We ran mBEEF on LaAu₄ (space group I4/mmm) and found that its density of states within about 0.2 eV of the Fermi level is 0.347 states/eV per atom.

When SrCuNiZn₂ (space group Cmcm) (at the lattice parameters of SrNiAuZn₂) is calculated with HSE, the density of states within about 0.2 eV of the Fermi level is 0.416 states/eV per atom.

When RuB2 (space group Pmmn) is calculated with r²SCAN+SOC, the density of states within about 0.2 eV of the Fermi level is 0.192 states/eV per atom.

When TiRuCN (space group Pmm2) is calculated with r²SCAN, the density of states within about 0.2 eV of the Fermi level is 0.579 states/eV per atom, the mean Fermi velocity is 2.117 10⁵ m/s, the Drude plasma energy (mean over directions) is 3.111 eV and the resistivity times mean free path, ρλ (mean over directions) is 15.75 10⁻¹⁶ Ω m².

When In₄AsBi₃ (space group R3m) (at the lattice parameters of Ga₄AsBi₃) is calculated with HSE, the density of states within about 0.2 eV of the Fermi level is 0.032 states/eV per atom.

When SrCaPt₃Zn (space group R3m) (-0.75% uniaxial deformation along [11̄00]) is calculated with HSE, the density of states within about 0.2 eV of the Fermi level is 0.242 states/eV per atom, the energy relative to the unstrained cell is 0.548 meV/atom and the uniaxial stress, positive in tension is -1.257 GPa.

We ran r²SCAN+SOC on TiTa₂Nb₃ (space group P4/mmm) (at the lattice parameters of TiTa₂Mo₃) and found that its density of states within about 0.2 eV of the Fermi level is 1.433 states/eV per atom.

When Fe₂PtPd (space group P4/mmm) is calculated with GGA-PBEsol, the density of states within about 0.2 eV of the Fermi level is 0.659 states/eV per atom, the mean Fermi velocity is 4.573 10⁵ m/s, the spin polarisation near the Fermi level is -41.88 %, the shear modulus (Hill average) is 99.02 GPa, the Young's modulus (Hill average) is 257.5 GPa and the elastic constant C11 is 288.2 GPa.

When 2H-vanadium disulfide is calculated with LDA (VWN), the density of states within about 0.2 eV of the Fermi level is 0.938 states/eV per atom, the spin polarisation near the Fermi level is -10.88 % and the largest spin moment on one atom is 0.262 μB.

We ran rMS-RPBEl on ScGeS (space group P4/nmm) and found that its density of states within about 0.2 eV of the Fermi level is 0.303 states/eV per atom.

When LaRu₂Al₂ (space group I4/mmm) (at the lattice parameters of LaRu₂Ga₂) is calculated with HSE, the density of states within about 0.2 eV of the Fermi level is 0.318 states/eV per atom.

We ran HSE on TiPt₂In (space group P4/mmm) and found that its density of states within about 0.2 eV of the Fermi level is 0.549 states/eV per atom and its mean Fermi velocity is 4.062 10⁵ m/s.

We ran HSE on LaNi2Ag3 (space group P6/mmm) and found that its density of states within about 0.2 eV of the Fermi level is 0.299 states/eV per atom.

We ran HSE on TaWC (space group Cm) and found that its density of states within about 0.2 eV of the Fermi level is 0.285 states/eV per atom.

When LaCu₂Al₃ (space group P6/mmm) is calculated with LDA, the density of states within about 0.2 eV of the Fermi level is 0.312 states/eV per atom.

When VPd2Al (space group Fm-3m) is calculated with LDA (VWN) (remark: not the ground state), the density of states within about 0.2 eV of the Fermi level is 1.308 states/eV per atom, the mean Fermi velocity is 2.116 10⁵ m/s, the spin polarisation near the Fermi level is 44.73 % and the largest spin moment on one atom is 1.262 μB.

We ran r²SCAN-L on 3R-niobium diselenide (space group R3m) (-0.5% uniaxial deformation along [112̄0]) and found that its density of states within about 0.2 eV of the Fermi level is 0.971 states/eV per atom and its mean Fermi velocity is 2.198 10⁵ m/s.

We ran MS-PBEl on HfTiZn (space group P4/nmm) and found that its density of states within about 0.2 eV of the Fermi level is 1.186 states/eV per atom.

When ScInZr₂B₄ (space group Cmmm) is calculated with GGA-PBEsol, the density of states within about 0.2 eV of the Fermi level is 0.664 states/eV per atom.

When Au5InGe (space group P4/mmm) is calculated with GGA-PBEsol, the density of states within about 0.2 eV of the Fermi level is 0.333 states/eV per atom.

When La₂GaAl₂Ge (space group P6̄m2) is calculated with r²SCAN, the density of states within about 0.2 eV of the Fermi level is 0.402 states/eV per atom, the Drude plasma energy (mean over directions) is 3.692 eV, the Drude plasma energy (in the basal plane) is 3.908 eV, the Drude plasma energy (along c) is 3.216 eV, the resistivity times mean free path, ρλ (mean over directions) is 20.34 10⁻¹⁶ Ω m² and the resistivity times mean free path, ρλ (in the basal plane) is 18.33 10⁻¹⁶ Ω m².

We ran GGA-PBEsol on TaW₂MoP₄ (space group C2) and found that its density of states within about 0.2 eV of the Fermi level is 0.483 states/eV per atom, its shear modulus (Hill average) is 141.2 GPa, its Young's modulus (Hill average) is 354.5 GPa, its Poisson's ratio (Hill average) is 0.255, its longitudinal speed of sound in a polycrystal is 6.252 km/s and its transverse speed of sound in a polycrystal is 3.583 km/s.

We ran BEEF-vdW on Sr2PtAl (space group R3m) (+1% uniaxial strain along [11-20]) and found that its density of states within about 0.2 eV of the Fermi level is 0.852 states/eV per atom, its mean Fermi velocity is 4.073 10⁵ m/s, its energy relative to the unstrained cell is 0.341 meV/atom and its uniaxial stress, positive in tension is 0.267 GPa.

When Y₂Au₂Sn (space group Immm) (at the lattice parameters of Y₂Pt₂Sn) is calculated with GGA-PBEsol, the density of states within about 0.2 eV of the Fermi level is 0.693 states/eV per atom, the Drude plasma energy (mean over directions) is 4.114 eV and the resistivity times mean free path, ρλ (mean over directions) is 14.82 10⁻¹⁶ Ω m².

When Zr3Ir2In3 (space group P-62m) is calculated with HISS, the density of states within about 0.2 eV of the Fermi level is 0.252 states/eV per atom.

When CaCu₄In (space group F4̄3m) (+0.75% uniaxial deformation along [001]) is calculated with HSE, the density of states within about 0.2 eV of the Fermi level is 0.391 states/eV per atom, the energy relative to the unstrained cell is 0.239 meV/atom and the uniaxial stress, positive in tension is 0.630 GPa.

When Ca2Sb (space group P4/nmm) (on the lattice of Y2Sb) is calculated with optB88-vdW, the density of states within about 0.2 eV of the Fermi level is 1.142 states/eV per atom.

We ran HSE on Ta2WGe6 (space group C222) and found that its density of states within about 0.2 eV of the Fermi level is 0.195 states/eV per atom.

When hexagonal close-packed nickel ([11̄00]–[112̄0] shear strain: +4.5%) is calculated with r²SCAN, the density of states within about 0.2 eV of the Fermi level is 1.519 states/eV per atom, the mean Fermi velocity is 2.552 10⁵ m/s, the spin polarisation near the Fermi level is -81.05 %, the largest spin moment on one atom is 0.737 μB, the energy relative to the unstrained cell is 7.990 meV/atom and the shear stress is 5.386 GPa. When unstrained Ni (Fm-3m) is measured, the ordered moment is 0.6 μB (for Ni, reduced to saturation at 0 K).

When Ru₂AuAl₃ (space group Cmmm) is calculated with LDA, the density of states within about 0.2 eV of the Fermi level is 0.214 states/eV per atom.

We ran HSE on BaAl (space group I4/mmm) and found that its density of states within about 0.2 eV of the Fermi level is 0.761 states/eV per atom.

When Mo₂PtRh (space group P4/mmm) is calculated with optB88-vdW, the density of states within about 0.2 eV of the Fermi level is 0.758 states/eV per atom and the mean Fermi velocity is 4.501 10⁵ m/s.